Simulation summary

PBE run on Ag1 Cu1 F3 (Pnma) finished: formation energy per atom = -1.29 eV/atom
HSEsol run on B1 P1 S6 Zn2 (C2) finished: formation energy per atom = -0.57 eV/atom
r²SCAN+U+rVV10 run on F1 O2 V1 (Cc) finished: formation energy per atom = -2.40 eV/atom
r²SCAN run on Mg1 Mn2 Ni8 Sc1 (P-4m2) finished: formation energy per atom = -0.27 eV/atom
r²SCAN+rVV10 run on H4 O4 Pb1 (Cc) finished: formation energy per atom = -1.00 eV/atom
HSE06 run on Al1 O5 Sr1 Ta1 (C2/c) finished: formation energy per atom = -3.16 eV/atom
r²SCAN run on Fe6 Ge2 Sc1 Sn2 (R-3m) finished: formation energy per atom = -0.10 eV/atom
r²SCAN+rVV10 run on TaWS4 (Pmma) finished: formation energy per atom = -1.05 eV/atom
r²SCAN+rVV10 run on Ge1 In1 Te1 (P-3m1), no spin finished: formation energy per atom = -0.26 eV/atom
r²SCAN+rVV10 run on F2 Mg8 O7 (P-1) finished: formation energy per atom = -3.08 eV/atom
PBE run on Ba2SrV2O8 (R-3m) finished: formation energy per atom = -2.88 eV/atom
r²SCAN run on Bi1 Li3 (Pm-3n) finished: formation energy per atom = -0.60 eV/atom [expt.: Bi1 Li3 (Fm-3m): formation enthalpy = -234 kJ/mol]
r²SCANh run on BaZn2Ga2N4 (Cm) finished: formation energy per atom = -0.49 eV/atom
r²SCAN+rVV10 run on Mo2AlC MAX phase (P63/mmc) finished: formation energy per atom = -0.18 eV/atom
r²SCAN run on Cu3 Mg1 O4 (P-1) finished: formation energy per atom = -1.25 eV/atom
r²SCAN+U run on Cs8 F24 Mn5 (P4/mmm) finished: formation energy per atom = -2.97 eV/atom
r²SCAN run on B1 Li1 Os1 (Fddd) finished: formation energy per atom = -0.18 eV/atom
r²SCAN+rVV10 run on Cd1 Cl3 Cs1 (P4/mmm) finished: formation energy per atom = -1.78 eV/atom [expt.: Cd1 Cl3 Cs1 (6-layer polytype, P63/mmc): formation enthalpy = -873 kJ/mol (powder, 298.1 K, solution calorimetry)]
r²SCAN+rVV10 run on Li5 N1 S1 (P6₃/mmc) finished: formation energy per atom = -0.82 eV/atom
r²SCAN run on MnFeCo4P2 (P4/nmm) finished: formation energy per atom = -0.27 eV/atom
r²SCAN run on S4 Si1 Zn2 (I-42m) finished: formation energy per atom = -0.88 eV/atom
r²SCAN run on Ag1 Cl2 Rb1 (Pa-3) finished: formation energy per atom = -1.39 eV/atom
PBE run on Hf1 Rb2 Sb2 (Ibam) finished: formation energy per atom = -0.45 eV/atom
r²SCAN+rVV10 run on B2 Hg1 O3 (P-1) finished: formation energy per atom = -2.08 eV/atom
r²SCAN run on Al2 S4 V1 (P3m1) finished: formation energy per atom = -1.24 eV/atom
r²SCAN+rVV10 run on As2 V1 (Immm) finished: formation energy per atom = -0.37 eV/atom
r²SCAN run on Al9 La2 Zn8 (R-3m) finished: formation energy per atom = -0.22 eV/atom
r²SCAN+rVV10 run on Ga2 Mn2 Pt1 (R-3m) finished: formation energy per atom = -0.37 eV/atom
r²SCAN+rVV10 run on Bi2 F7 Rb1 (C2) finished: formation energy per atom = -2.72 eV/atom
r²SCAN run on Rh2 Sb2 Sr1 (P4/nmm) finished: formation energy per atom = -0.78 eV/atom
r²SCAN run on Ga1 Pd2 Sb1 Zr2 (R3m) finished: formation energy per atom = -0.86 eV/atom
r²SCAN run on Se11 Y6 (C222) finished: formation energy per atom = -1.92 eV/atom